RPA predicts that Br₃In (C2/m, no. 12) (on the r2SCAN+rVV10 structure) has an E_f of -0.99 eV per atom. In the lab, it shows a formation enthalpy of -428.9 kJ/mol (298 K).

PBE0 gives NbNi₃ (Pmmn, no. 59) an E_f of -0.23 eV per atom. Experimentally, NbNi3 (Pmmn) has a formation enthalpy of -127.2 kJ/mol (powder, calorimetry).

HSE06+D3 predicts that Zn3In2S6 (P3m1) has an E_f of -0.78 eV per atom.

revPBE predicts that kyawthuite (BiO₄Sb) (C2/c, no. 15) has an E_f of -1.17 eV per atom.